DFT results

formula  symmetry  functional  result  lab value
rhombohedral AlGaSc2O6  R3m, no. 160  HSE06+D3  calculated band gap 5.2 eV  -
triclinic Sn14Ti4RhBiO40  P-1, no. 2  r²SCANh  formation energy -2.0 eV per atom  -
tetragonal ZnSrBaTeO6  P4/nmm, no. 129  r²SCAN+rVV10  density 6.62 g/cm³; energy above competing phases 5 meV/atom; cohesive energy 4.84 eV/atom  -
hexagonal tantalum pentoxide (Ta2O5)  P6_3/mmc, no. 194  HSE06  volume 14 Å³ per atom  Ta2O5 (Pmmm): volume = 12.73 Å³/atom (diffraction)